Calculated properties

Q: What does r2SCAN+D4 give for TeBr2 (space group P42/mnm)?
A: The mean atomic volume is 42.8 A^3/atom.

Q: What does DFT-LDA give for trigonal HfSSe (space group P3m1, trigonal)?
A: The mean atomic volume is 21.9 A^3/atom.

Q: What does GGA-PBE give for In4Ga4Se6TeS (space group Amm2) (+2% uniaxial strain along [010])?
A: The mean atomic volume is 27.4 A^3/atom.

Q: What does rev-vdW-DF2 give for tetragonal TaVO$_5$ (space group I4mm, tetragonal) (pressure: 2 GPa)?
A: The mean atomic volume is 16.8 A^3/atom.
Experiment gives TaVO5 (Pnma) at ambient pressure a volume of 16.19 Å³/atom (diffraction).

Task: estimate the r2SCAN+D3(BJ) result for cubic SrTiO3 (space group Pm-3m) (+3% biaxial strain in the (001) plane).
Answer: mean atomic volume 12.3 A^3/atom
Experiment gives unstrained SrTiO3 (Pm-3m) a volume of 11.85 Å³/atom (diffraction).

Task: estimate the SevenNet-0 (machine-learned potential) result for monoclinic GeSi$_3$O$_8$ (space group C2, monoclinic).
Answer: mean atomic volume 15.4 A^3/atom

Q: What does GGA-PBEsol give for hexagonal LaB$_2$ (space group P6/mmm, hexagonal)?
A: The mean atomic volume is 13.3 A^3/atom.

Task: estimate the PET-MAD-S 1.6 (machine-learned potential) result for zeta-Fe2N-type W$_2$C (ε_[001] = +1.6%, uniaxial).
Answer: mean atomic volume 12.5 A^3/atom